Simulation summary

## cubic Ra2NaO6Br (Fm-3m)
r2SCAN results
remark: without LO-TO splitting
maximum zone-center phonon frequency (no LO-TO splitting): 625 cm-1

## monoclinic AlGaZnS2O2 (C2), +1% biaxial strain in the (001) plane
B1WC results
theoretical lowest direct bandgap: 2.813 eV
E_strained − E_unstrained: 1.627 meV per atom
average in-plane stress (σxx + σyy)/2 (tensile > 0): 1.769 GPa

## monoclinic PtPdSrBaH8 (Cm)
LAK results
remark: doubtful: it includes the strain energy of another functional's geometry
formation energy per atom: -0.59 eV per atom

## CdMgS2 (Pmn21), +1.2% uniaxial strain along [001]
PBEsol results
E_strained − E_unstrained: 0.300 meV per atom
σ_uniaxial (tensile > 0): 0.347 GPa

## orthorhombic Ga5P2As2Sb (Imm2)
r2SCAN results
directional harmonic mean hole mass ⟨1/mh*⟩⁻¹: 0.260 m0

## GaSbO4 (C2/m)
r2SCAN results
remark: without LO-TO splitting
maximum zone-center phonon frequency (no LO-TO splitting): 932 cm-1

## orthorhombic Al3NPAs (Imm2), -2% biaxial strain in the (001) plane
r2SCAN results
d_max from N to its first coordination shell: 2.014 Å
strain component in the direction normal to (001): 2.342 %

## Nb2S5 (C2/m)
PBEsol results
D(E) averaged from about 0.2 eV below to about 0.2 eV above EF: 0.105 states/eV per atom
isotropic shear modulus μ (Hill approximation): 12.78 GPa
modulus of elasticity (Hill average): 33.73 GPa
Voigt-Reuss-Hill Poisson ratio ν_VRH: 0.320
vL (polycrystal): 4.139 km/s
transverse elastic wave velocity in the polycrystal: 2.131 km/s

## monoclinic Ga4BNP4 (Cm)
HSE06 results
formation energy per atom: -0.32 eV per atom

## tetragonal PdTa2 (P4/nmm)
HSE06 results
D(E) averaged from about 0.2 eV below to about 0.2 eV above EF: 0.653 states/eV per atom

## triclinic BiInRb2BrCl5 (P1)
HSE06 results
formation energy per atom: -1.44 eV per atom

## orthorhombic In2NiCa (Cmcm)
HSE06 results
formation energy per atom: -0.43 eV per atom

## B1 AlN, +1.6% uniaxial strain along [111], other dimensions held
HSE06 results
theoretical lowest direct bandgap: 6.968 eV
measured: AlN (F-43m): smallest direct gap 5.93 eV (film, spectroscopic ellipsometry)

## rhombohedral SnMg4Se2Te3 (R3m), +2% biaxial strain in the (0001) plane
r2SCAN results
unit cell dimension a: 4.211 Å
unit-cell edge length c: 50.57 Å
volumetric mass density: 4.854 g cm⁻³
average nearest-neighbor distance: 2.931 Å
minimum first-shell coordination distance d_min of Te: 2.958 Å
d_max from Te to its first coordination shell: 3.151 Å

## orthorhombic Y2C (Cmcm)
SOGGA results
volume per atom: 22.6 Å³ per atom
measured: Y2C (R-3m): volume 22.71 Å³/atom (diffraction)

## Hf2Cr3Mn (R-3m), +3.6% uniaxial strain along [11-20], other dimensions held
HSE06 results
D(E) averaged from about 0.2 eV below to about 0.2 eV above EF: 0.417 states/eV per atom
E_strained − E_unstrained: 16.43 meV per atom
σ_uniaxial (tensile > 0): 10.10 GPa